{"formula": "KAlSiO4", "sg": "I-4", "experiment": "KAlSiO4 (P63): volume 14.35 Å³/atom (diffraction)", "xc": "r2SCAN", "mean atomic volume [Å^3/atom]": 15.4}